CdMgTe2 (cadmium magnesium telluride) (R3m, no. 160) by GLLB-SC => conduction-band effective mass 0.14 m0
W2NbCN2 (P3m1) by optB86b-vdW => formation energy from the elements -0.6 eV/atom
zincblende cadmium monosulfide (F-43m, no. 216) by DFT-PBEsol => volume 25 Å3/atom; vs expt.: volume = 24.81 Å³/atom (diffraction)
cubic dicalcium silicide by DFT-PBE => incompressibility 37 GPa
boron nitride (BN) (P-6m2, no. 187) by r2SCAN+rVV10 => volume 9 Å3/atom; vs expt.: BN (F-43m): volume = 5.91 Å³/atom (diffraction)
PtCuAl2 intermetallic (P4/mmm, no. 123) by DFT (r2SCAN) => D(E) averaged from about 0.2 eV below to about 0.2 eV above EF 0.234 states/eV per atom, avg. Fermi velocity vF 10.71 10⁵ m/s, Drude ħω_p (rms average over x, y and z) 7.548 eV, unscreened plasma energy in the basal plane 7.277 eV, ωp ∥ c 8.063 eV, orientationally averaged ρλ figure of merit 9.819 10⁻¹⁶ Ω m²
alpha-gallium mononitride by DFT-PBEsol => Voigt–Reuss–Hill shear modulus 106.9 GPa, polycrystalline Young's modulus (Hill) 270.0 GPa, elastic modulus C11 345.2 GPa, elastic modulus C12 129.8 GPa, elastic modulus C13 94.12 GPa; vs expt.: shear modulus = 123 GPa (isotropic average of measured elastic constants), Young's modulus = 294 GPa, C11 = 390 GPa (wurtzite, single crystal, bulk), C12 = 145 GPa (wurtzite), C13 = 106 GPa (wurtzite, single crystal, bulk)
NiAs-type scandium monotelluride (P6_3/mmc, no. 194) by DFT-PBEsol (remark: without LO-TO splitting) => highest phonon wavenumber at q = 0 (without LO–TO splitting) 229 1/cm
B1 lithium chloride, biaxially strained by +1.2% in the (001) plane by DFT-PBE => volume 17 Å3/atom; vs expt.: unstrained LiCl (Fm-3m): volume = 17.00 Å³/atom (diffraction)
ZrTaC2 (zirconium tantalum carbide) (P4/mmm, no. 123) by DFT (r2SCAN) (remark: doubtful: it includes the strain energy of another functional's geometry) => ΔE_mix vs. Fm-3m ZrC and Fm-3m TaC -2.716 meV/atom
vacancy-ordered double perovskite rubidium chloroplatinate by DFT-PBE => calculated minimum direct band gap 1.821 eV
rocksalt titanium(IV) carbide by DFT-PBEsol => D(E) averaged from about 0.4 eV below to about 0.4 eV above EF 0.161 states/eV per atom, Voigt–Reuss–Hill shear modulus 186.4 GPa, polycrystalline Young's modulus (Hill) 453.6 GPa, elastic modulus C11 549.6 GPa, elastic modulus C12 125.0 GPa, elastic modulus C44 170.9 GPa; vs expt.: shear modulus = 193.1 GPa, Young's modulus = 460 GPa (sound velocity), C11 = 513 GPa (single crystal, 298 K), C12 = 110 GPa (single crystal), C44 = 175 GPa (cubic, single crystal, 298 K)
NaNSiO (R3m) by SCAN => volume 16 Å3/atom
SiGe (P-3m1, no. 164), +2.4% strain applied along the [0001] axis by rSCAN => volume 22 Å3/atom
cubic boron monophosphide, under 3 GPa by DFT-PBE => volume 12 Å3/atom; vs expt.: BP (F-43m) at ambient pressure: volume = 11.68 Å³/atom (diffraction)
GaAlP2 (P-4m2), -1% biaxial strain in the (001) plane by WC => hole effective mass mh* harmonically averaged over directions 0.268 m0, strain energy Es 1.733 meV/atom, direction-averaged in-plane stress σip (positive for tension) -1.354 GPa
zinc monoselenide (ZnSe) (Fm-3m, no. 225) by DFT (r2SCAN) => volume 19 Å3/atom; vs expt.: ZnSe (F-43m): volume = 22.55 Å³/atom (diffraction)
TiTaWAl5 intermetallic (P4/mmm, no. 123) by PET-OMAD-S (machine-learned potential) (remark: without LO-TO splitting) => highest phonon wavenumber at q = 0 (without LO–TO splitting) 333 1/cm
Cu3InGa2O6 (copper indium gallium oxide) (C2/m, no. 12) by DFT-PBEsol => density 6.345 g cm⁻³, average nearest-neighbor distance ⟨dNN⟩ 1.893 angstrom, lattice parameter a 5.338 angstrom, lattice constant b 9.249 angstrom, lattice constant c 6.007 angstrom, interaxial angle β in the conventional cell 107.3 degrees
zincblende aluminum monophosphide by PET-OMAD-S (machine-learned potential) => Poisson's ratio (Hill) 0.279, vL (polycrystal) 7.717 km/s, vt (polycrystal) 4.270 km/s, Debye temperature from elastic constants 517.8 K; vs expt.: Debye temperature = 687 K (300 K)
beta-brass (CuZn) (Pm-3m, no. 221) by DFT-PBE => incompressibility 114 GPa; vs expt.: bulk modulus = 116.2 GPa (from measured elastic constants)
SrPd5 (P6/mmm) by DFT (LDA) => D(E) averaged from about 0.2 eV below to about 0.2 eV above EF 0.891 states/eV per atom
Al (Fm-3m), +0.5% biaxial strain in the (110) plane by RPBE (remark: doubtful: the k-mesh, or the interpolation on it, may be too coarse) => volume 17 Å3/atom; vs expt.: unstrained Al (Fm-3m): volume = 16.41 Å³/atom (diffraction)
tantalum diarsenide (TaAs2) (I4/mmm, no. 139) by WC => D(E) averaged from about 0.2 eV below to about 0.2 eV above EF 0.440 states/eV per atom, avg. Fermi velocity vF 8.997 10⁵ m/s
L21 InAu2Sc by MS2 (remark: doubtful: it includes the strain energy of another functional's geometry) => formation energy from the elements -0.7 eV/atom
rocksalt potassium bromide by PET-OMAD-S (machine-learned potential) => Poisson's ratio (Hill) 0.276, vL (polycrystal) 3.001 km/s, vt (polycrystal) 1.670 km/s, Debye temperature from elastic constants 169.1 K; vs expt.: Poisson's ratio = 0.28 (polycrystal, 298 K), longitudinal speed of sound = 3.08 km/s (298 K), transverse speed of sound = 1.7 km/s (at 298 K), Debye temperature = 177 K (rock salt)
ZnCd3Se4 (zinc cadmium selenide) (P-43m, no. 215) by DFT (LDA) (remark: doubtful: it includes the strain energy of another functional's geometry) => ΔE_mix vs. F-43m ZnSe and F-43m CdSe 7.925 meV/atom
hcp Ca (P63/mmc), started as Cmcm by DFT-PBEsol => ρph(300 K) in the ab plane 9.456 uOhm cm, e-ph resistivity at 300 K (I ∥ c) 7.801 uOhm cm, λe-ph 0.077, electron mean free path (EMFP) at 300 K 29.58 nm; vs expt.: Ca (Fm-3m): resistivity = 3.6 μΩ cm (273 K), resistivity = 3.42 μΩ cm (298 K)
Pt2CuAg intermetallic (P4/mmm, no. 123) by DFT-PBEsol => incompressibility 205 GPa
HfZrTiN3 (hafnium zirconium titanium nitride) (I4mm, no. 107) by RPBE => calculated bandgap 0.0 eV
WNbC2 (tungsten niobium carbide) (Imm2, no. 44) by DFT-PBEsol => electrical resistivity at 300 K 27 uOhm cm
rocksalt muriate of potash (Fm-3m, no. 225) by PBE0@PBE => calculated bandgap 7.4 eV; vs expt.: band gap = 8.7 eV